When orthorhombic RhHfP [Pnma, no. 62] (under biaxial strain of +1.5% in the (001) plane) is calculated with r2SCAN+SOC, the density of states within about 0.4 eV of the Fermi energy is 0.198 states/eV per atom, the strain energy per atom is 7.738 meV per atom and the average in-plane normal stress (+ tensile, − compressive) is 5.422 GPa.
We ran r2SCAN on Mg4As2N [I4/mmm] and found that its K_0 is 81 GPa.
When monoclinic KH2PO3S [Cm, no. 8] is calculated with GW (G₀W₀@PBE), the theoretical bandgap energy is 7.35 eV.
We ran r2SCAN on monoclinic Zn3MgCd2S6 [Pm, no. 6] and found that its m_e* is 0.20 m₀.
We ran MACE-MPA-0 (machine-learned potential) on hexagonal RbICl2 [P63/mmc, no. 194] and found that its volume per atom is 48.6 Å^3/atom.
When rhombohedral Hf2TaC2 [R-3m, no. 166] is calculated with optPBE-vdW, the volume per atom is 14.3 Å^3/atom.
When tetragonal NiPd2Sc [P4/mmm, no. 123] (AFM, alternating (110) planes) is calculated with PBEsol, the magnetization M is 0.00 μB per atom.
Experiment gives unstrained Ag3P11 (Cm) a volume of 20.31 Å³/atom (diffraction). When monoclinic Ag3P11 [Cm, no. 8] (under biaxial strain of -1% in the (100) plane) is calculated with PET-OMat-S (machine-learned potential), the volume per atom is 20.5 Å^3/atom.
When orthorhombic V2MgO5 [Cmcm, no. 63] is calculated with LDA+U, the highest spin moment of any atom is 1.017 μB.
We ran r2SCAN on orthorhombic YMg3Te4 [Cmmm, no. 65] and found that its volume per atom is 27.6 Å^3/atom.
We ran HSE06 on Zr2Ni2GeSb [I-42d] (remark: doubtful: it includes the strain energy of another functional's geometry) and found that its formation energy is -0.84 eV/atom.
We ran r2SCAN on tetragonal Ba2NaRbP2 [P-4m2, no. 115] and found that its elastic stiffness constant C13 is 14.61 GPa, its elastic stiffness constant C33 is 49.80 GPa, its elastic stiffness constant C44 is 5.93 GPa, its Hill-averaged Poisson ratio is 0.335, its longitudinal sound velocity v_l (polycrystalline) is 3.421 km s⁻¹ and its v_t (polycrystal) is 1.705 km s⁻¹.
Experiment gives Li3N (P6/mmm) a band gap of 2.2 eV (300 K). We ran mBJ on alpha-Li3N and found that its theoretical bandgap energy is 2.37 eV.
When tetragonal Al2NaAgTe4 [I-4, no. 82] (with the lattice vectors of AgCuAl2Te4) is calculated with r2SCAN, the theoretical bandgap energy is 2.60 eV.
When trigonal AlCuF6 [P-3, no. 147] (under biaxial strain of -2.4% in the (0001) plane) is calculated with HSE06 (remark: doubtful), the theoretical bandgap energy is 3.54 eV.
When Ca3Y2MoO9 [P-3m1] is calculated with HSE06, the theoretical bandgap energy is 3.39 eV.